First-principles data

As2 Ga2 Nb1 Ti1 (No. 99), on the lattice of TiNbSi2As2 by HSE06 (remark: without LO-TO splitting) => top optical phonon 315 cm-1
Ti3Pt (Pm-3n), -2% biaxial strain in the (111) plane by HSE06 (remark: without LO-TO splitting) => top optical phonon 319 cm-1
Lu2RuP (Amm2) by PBEsol (remark: without LO-TO splitting) => top optical phonon 334 cm-1
stannite Cu2ZnSnSe4 by PET-OMAD-S (machine-learned potential) (remark: without LO-TO splitting) => top optical phonon 222 cm-1; vs measured: Cu2ZnSnSe4 (I-4): highest zone-centre phonon = 236 cm⁻¹ (powder, Raman)
Al1 Fe1 Ni1 Ta1 (No. 216), on the lattice of TaFeIrAl by HSE06 (remark: without LO-TO splitting) => top optical phonon 276 cm-1
CuGeBiTe (R3m) by LDA (remark: without LO-TO splitting) => top optical phonon 223 cm-1
NiPt5Fe2 (I4/mmm) by PET-OMat-S (machine-learned potential) (remark: without LO-TO splitting) => top optical phonon 216 cm-1
Ir2 Mg1 Ta1 (No. 225) by SG4 (remark: without LO-TO splitting) => top optical phonon 328 cm-1